First-principles data

## chalcopyrite AgAlS2 in I-42d
r2SCANh+SOC results
calculated band gap: 3.2 eV
observed: band gap 3.13 eV (chalcopyrite)

## Cs₂PtSTe in No. 44
HSE06 results
calculated band gap: 2.0 eV

## half-Heusler TiCoSb in F-43m, -2% uniaxial strain along [110]
PBEsol results
calculated band gap: 1.0 eV

## ordered In₀.₂₅Al₀.₇₅P in No. 115
PBEsol results
calculated band gap: 1.4 eV

## Mg₂N₂Sr in No. 164, +2% biaxial strain in the (0001) plane, other dimensions held
r²SCAN results
calculated band gap: 2.2 eV

## Pb₃Se₂Sn₃Te₄ in No. 12, -1.5% biaxial strain in the (010) plane
r2SCAN0 results
calculated band gap: 1.0 eV

## BeHgMgS₃ in No. 44
LDA results
calculated band gap: 1.5 eV

## Rb3SeF in Pm-3m
HSE06 results
calculated band gap: 2.9 eV

## ScIn2GaN4 in C2/m, -1.5% biaxial strain in the (010) plane
r²SCAN results
calculated band gap: 1.5 eV

## LaY2NO2 in P-3m1, on the lattice of LaSc2NO2
HSE06 results
calculated band gap: 0.0 eV

## ScGa3Al2 in P-3m1
LDA+SOC results
calculated band gap: 0.0 eV

## CsORb in No. 216
MS1 results
calculated band gap: 1.9 eV

## HfLaNi in No. 129
r2SCAN+rVV10 results
calculated band gap: 0.0 eV

## BiCsSr in No. 129
HSE06 results
calculated band gap: 1.3 eV

## ordered HfGe₀.₅Si₀.₅O₄ in No. 35
HSE06 results
calculated band gap: 4.7 eV

## Ga3AlN4 in I-42m, -1.5% uniaxial strain along [001]
AM05 results
calculated band gap: 2.4 eV
observed: Al0.25Ga0.75N (alloy): optical gap 4.2 eV (film, nanostructure, 10 K, approximate absorption edge, waveguide layer in GaN quantum dot heterostructure, photoluminescence excitation)

## YNbO₄ (yttrium niobate) in No. 13, at 2.5 GPa
AM05 results
calculated band gap: 3.4 eV
observed: YNbO4 (monoclinic fergusonite, C2/c) at ambient pressure: band gap 4.56 eV (powder, 300 K, diffuse reflectance)

## S₂Se₃TeZn₆ in No. 1, +0.75% uniaxial strain along [001]
mBEEF results
calculated band gap: 2.1 eV

## In₃Ru in No. 136, +2.4% uniaxial strain along [110], other dimensions held
vdW-DF results
calculated band gap: 0.2 eV

## AlN₃Sc₂ in No. 139, +0.75% uniaxial strain along [001]
GW (G0W0@r2SCAN) results
calculated band gap: 1.4 eV

## AuGa₂ in No. 15, on the lattice of AuSn2
HSE06 results
calculated band gap: 0.0 eV
observed: unstrained AuGa2 (CaF2 type, Fm-3m): band gap 0 eV (a metal, no gap)

## ordered Ta₀.₅Nb₀.₅Mo₂ in No. 164
HISS results
calculated band gap: 0.0 eV

## CoSi (cobalt monosilicide) in No. 62, -2.4% biaxial strain in the (001) plane
SG4 results
calculated band gap: 0.0 eV

## HfS₆Sn₂ in No. 148
HSE06+D3 results
calculated band gap: 1.7 eV

## Ga₂MgZn₂ in No. 139
mBEEF results
calculated band gap: 0.0 eV

## HfLi₄S₄ in No. 121
HSE06 results
calculated band gap: 4.2 eV

## ordered Ga₀.₅Al₀.₅P₀.₅Sb₀.₅ in No. 25
HSE06 results
calculated band gap: 1.0 eV

## chalcopyrite zinc tin phosphide in No. 122, +3% uniaxial strain along [110]
LDA results
calculated band gap: 0.5 eV
observed: unstrained ZnSnP2 (I-42d): band gap 1.69 eV (295 K, band-to-band photoluminescence)

## scheelite-type calcium molybdate in No. 88, +1% biaxial strain in the (001) plane
optB86b-vdW+U results
calculated band gap: 3.5 eV
observed: unstrained CaMoO4 (tetragonal scheelite, I41/a): band gap 3.79 eV (powder, UV-vis diffuse reflectance)

## Cs₂O (caesium oxide) in No. 136
HSE06 results
calculated band gap: 1.1 eV
observed: Cs2O (R-3m): band gap 2.1 eV (n-type, approximate)

## ordered Hf₀.₂₅Zr₀.₅Ti₀.₂₅O₂ in No. 44
HSE12 results
calculated band gap: 4.7 eV

## ZrS₂ (zirconium disulfide) in No. 12
GW (G0W0@HSE06) results
calculated band gap: 1.9 eV
observed: ZrS2 (phase not stated): band gap 1.68 eV (indirect)